Computed values

Li2In2SiS6 [Cc, #9], neutral vacancy on the In sublattice (VIn) (site 2 of 2), calculated in a cell of 44 atoms; DFT-LDA; calculated largest eigenvalue gap in the neighborhood of the Fermi level: 1.638 eV; calculated energy of the lowest unoccupied state relative to the highest occupied state: 0.153 eV [measured: undoped Li2In2SiS6 (Cc): band gap = 3.61 eV (powder)]
Rb2CoNi2S4 [Fmmm, #69], neutral Co-on-Ni antisite (CoNi), calculated in a cell of 36 atoms; HISS; calculated largest eigenvalue gap in the neighborhood of the Fermi level: 2.855 eV; calculated energy of the lowest unoccupied state relative to the highest occupied state: 2.855 eV; net spin magnetisation per cell: 5 Bohr magnetons; maximum local spin moment: 1.061 Bohr magnetons
Bi3InSe6 [P21/m]; HSE06 hybrid DFT; calculated largest eigenvalue gap in the neighborhood of the Fermi level: 0.977 eV; calculated energy of the lowest unoccupied state relative to the highest occupied state: 0.977 eV [measured: Bi1.5In0.5Se3 (alloy, R-3m): band gap = 0.6 eV (film, optical)]
barium zirconate [I4/mcm, #140], Br replacing O (BrO) (6-fold site), 1-in-24 replacement; HSE06 hybrid DFT; calculated largest eigenvalue gap in the neighborhood of the Fermi level: 4.420 eV; calculated energy of the lowest unoccupied state relative to the highest occupied state: 0.000 eV [measured: undoped BaZrO3 (perovskite, Pm-3m): band gap = 5.0 eV (powder, optical spectroscopy)]
Cr2CoGaO6 [R3], Ni substituting for Co, 14.3% Ni; HSE06 hybrid DFT (remark: doubtful); calculated largest eigenvalue gap in the neighborhood of the Fermi level: 1.449 eV; calculated energy of the lowest unoccupied state relative to the highest occupied state: 1.297 eV; net spin magnetisation per cell: 39 Bohr magnetons; maximum local spin moment: 2.882 Bohr magnetons
Pb3Se2Te [P2/m, #10], neutral vacancy on the Te sublattice (VTe), calculated in a cell of 24 atoms; evGW@r²SCAN; calculated largest eigenvalue gap in the neighborhood of the Fermi level: 0.260 eV; calculated energy of the lowest unoccupied state relative to the highest occupied state: 0.225 eV
portlandite CaH2O2, neutral Ca self-interstitial (Ca(i)), calculated in a cell of 70 atoms; GGA-PBEsol (remark: doubtful: the moment doesn't fit the electron count, so bands are partly filled on this k-mesh); calculated largest eigenvalue gap in the neighborhood of the Fermi level: 4.030 eV; calculated energy of the lowest unoccupied state relative to the highest occupied state: 0.000 eV
Ba2CdH6 [I4/mmm, #139], neutral Cd-on-Ba antisite (CdBa), calculated in a cell of 36 atoms; evGW@r²SCAN; calculated largest eigenvalue gap in the neighborhood of the Fermi level: 2.554 eV; calculated energy of the lowest unoccupied state relative to the highest occupied state: 2.554 eV
Sr4CaTe5 [I4/mmm, #139]; GGA-PBEsol; calculated largest eigenvalue gap in the neighborhood of the Fermi level: 1.518 eV; calculated energy of the lowest unoccupied state relative to the highest occupied state: 1.518 eV
Cu2MoTe4 [I-4, #82], neutral vacancy on the Te sublattice (VTe), calculated in a cell of 35 atoms; HSE06 hybrid DFT; calculated largest eigenvalue gap in the neighborhood of the Fermi level: 0.846 eV; calculated energy of the lowest unoccupied state relative to the highest occupied state: 0.846 eV
Ag3CuF8 [R-3m, #166]; HSE06 hybrid DFT; calculated largest eigenvalue gap in the neighborhood of the Fermi level: 0.487 eV; calculated energy of the lowest unoccupied state relative to the highest occupied state: 0.000 eV; maximum local spin moment: 1.246 Bohr magnetons
La3MoO6 [R-3], neutral O vacancy (next to 1 Mo), 40-atom cell; HISS (remark: not the ground state); calculated largest eigenvalue gap in the neighborhood of the Fermi level: 2.050 eV; calculated energy of the lowest unoccupied state relative to the highest occupied state: 2.050 eV; net spin magnetisation per cell: 12 Bohr magnetons; maximum local spin moment: 2.093 Bohr magnetons